Simulation summary

| compound | space group | system | functional | result | experimental value |
|---|---|---|---|---|---|
| orthorhombic EuZnSn | Pnma | - | r²SCAN | net magnetization 2.35 μB per atom | - |
| tetragonal CaY2S2F4 | I4/mmm | - | r²SCAN | net magnetization 0.00 μB per atom | - |
| monoclinic VSbO4 | P21/m | - | r2SCAN+rVV10 | bulk modulus 28 GPa | - |
| monoclinic CH3B3O3 | C2 | - | PBE | formation energy per atom -1.21 eV per atom | - |
| orthorhombic ZrSnS3 | Pnma | start: r²SCAN | GW (G₀W₀@r2SCAN) | calculated E_gap 1.80 eV | band gap = 1.16 eV (powder, optical measurement) |
| Rb2NaMnF6 | I4/mmm | - | PBE | formation energy per atom -2.71 eV per atom | - |
| triclinic Cs3NiO2(O2)2 | P-1 | - | HSE06 | HSE06 band gap 2.22 eV | - |
| orthorhombic BaSi2 | Pnma | - | diffusion Monte Carlo on cohesion (with LDA's fixed nodes) | DMC atomization energy per atom 4.11 eV per atom | - |
| trigonal CsCu3S2 | P-3m1 | - | HSE06 | calculated E_gap 2.68 eV | - |
| orthorhombic Pb(OH)2 | Aea2 | - | r2SCAN+rVV10 | mass density 5.80 g/cm³; decomposition energy (negative if stable) 69 meV per atom; cohesive energy 3.78 eV per atom | Pb(OH)2 (phase not stated): density = 5.69 g/cm³ |
| celestine (SrSO4) | Pnma | - | G₀W₀@r2SCAN | offset of the lowest direct bandgap above the fundamental bandgap in one-shot GW before excitonic corrections 0.08 eV | - |
| monoclinic CsNaLa2O4 | P21 | - | r2SCAN+rVV10 | mass density 5.43 g/cm³; cohesive energy 5.52 eV per atom | - |
| orthorhombic BeSbF5 | Pnma | - | r2SCAN+rVV10 | mass density 3.57 g/cm³; decomposition energy (negative if stable) 59 meV per atom; cohesive energy 4.47 eV per atom | - |
| tetragonal Li4(PO4)F | I-4 | - | HSE06 | calculated E_gap 8.10 eV | - |
| monoclinic ordered In0.2Al0.8P | C2 | - | r2SCANh | formation energy per atom -0.69 eV per atom | - |
| tetragonal HfSiTe | P4/nmm | - | HSE06+D3 | net magnetization 0.00 μB per atom | - |